First-principles data

1. In5Al2GaTe8 (space group C2): r²SCAN volume per atom 32 A^3/atom
2. O5SbTa (space group I4mm, tetragonal), at 2 GPa: r²SCAN volume per atom 18 A^3/atom
3. N3Nb2Ti (space group P2/m, monoclinic): GGA-PBE volume per atom 10 A^3/atom
4. ferroelectric LiTaO3 (space group R3c), +2.4% biaxial strain in the (11-20) plane: PET-OMAD-S (machine-learned potential) volume per atom 11 A^3/atom; vs expt.: unstrained LiTaO3 (R3c): volume = 10.57 Å³/atom (293 K, diffraction)